DFT results

* rhombohedral ZrMoMn₂Ru₄ [R3̄m]: r2SCAN meta-GGA net magnetization 1.0 μ_B/atom
* monoclinic ordered Cs₁.₅Na₀.₅FeF₄ [C2]: r2SCAN meta-GGA net magnetization 0.6 μ_B/atom
* rock-salt VN [Fm-3m], on the lattice of VC: DFT (PBEsol) net magnetization 0.0 μ_B/atom
* hexagonal ZrReS₄ [P6̄m2]: r2SCAN meta-GGA (remark: doubtful) net magnetization 0.0 μ_B/atom
* VBr₃, ultrathin sheet, in-plane εxx = εyy = +0.5%: HSE06 hybrid DFT net magnetization 0.5 μ_B/atom
* tetragonal NaLaRu₂O₆ [P4/mmm]: DFT (PBEsol) net magnetization 0.1 μ_B/atom
* rhombohedral NiFe [R3̄m], biaxial ε∥ = +0.5%, (0001) plane: DFT (PBEsol) net magnetization 1.6 μ_B/atom; vs measured: unstrained Fe0.5Ni0.5 (alloy, Fm-3m): saturation moment per atom = 1.69 μB (experimental value quoted from Swartzendruber et al.)
* cubic Fe₈Ni₃Si₅ [Pm3̄m]: DFT (PBE) net magnetization 0.4 μ_B/atom